formula, symmetry, case, lab value, theory, remark, result
Gd4IrNi6Si6, Im-3m, -, -, PBE+U, -, lattice parameter a 8.107 Å
NiP4Si3, I-42m, uniaxial [110] strain of +1.5%, -, DFT (LDA), -, average strain perpendicular to the loading direction -0.383 %
S5Se3Sn2Ti2, Pm, -, -, r²SCAN+rVV10, "doubtful: the average over energy may be far from the value at the Fermi level itself, and can even change the other way", electronic DOS in a window of about ±0.4 eV centered on the Fermi energy 0.199 states/eV per atom
Co3Cu3Sn2, Pmm2, -, -, r²SCAN+rVV10, -, electronic DOS in a window of about ±0.2 eV centered on the Fermi energy 0.601 states/eV per atom; spin polarisation near the Fermi level -44.24 %; largest on-site spin moment 1.599 μB
CHf4N3, Cmmm, "+3% [100] uniaxial strain, lateral dimensions fixed", -, DFT-PBEsol, -, electronic DOS in a window of about ±0.2 eV centered on the Fermi energy 0.255 states/eV per atom; E_strained − E_unstrained 15.89 meV per atom; longitudinal stress in uniaxial tension (+) or compression (−) 14.25 GPa
Hf3Se8Ti, -, "2D form, uniaxially strained in-plane by +0.5%, normal to a shortest lattice vector", -, DFT-PBE, doubtful: the gap is so narrow that the bands may be inverted, electron band mass 0.43 mₑ
CdO, Fm-3m, on the lattice of CaO, "unstrained CdO (monteponite, Fm-3m): bulk modulus = 148 GPa (isothermal)", DFT-PBEsol, -, compression modulus 118 GPa
fcc Ni, -, -, "bulk modulus = 190 GPa (polycrystal, 300 K)", DFT-r2SCAN, -, compression modulus 215 GPa
Br8CdNa6, Fm-3m, -, -, DFT (LDA), doubtful: it includes the strain energy of another functional's geometry, E_form -1.67 eV per atom
Ba3HfO9Pb2, P4/mmm, -, -, SevenNet-l3i5 (machine-learned potential), without LO-TO splitting, highest phonon wavenumber at q = 0 (without LO–TO splitting) 658 1/cm
Ba2LaNbO6, Fm-3m, -, "Ba2LaNbO6 (C2/m): volume = 15.61 Å³/atom (300 K, diffraction)", DFT-PBEsol, -, cell volume per atom 16.2 Å³ per atom
Al2GaN3, Cm, -, -, DFT-PBE, -, crystal density 4.168 g cm⁻³; average distance from each atom to its closest neighbor 1.911 Å; lattice parameter a 11.57 Å; b 3.158 Å; unit cell dimension c 7.475 Å; interaxial angle β in the conventional cell 104.8 deg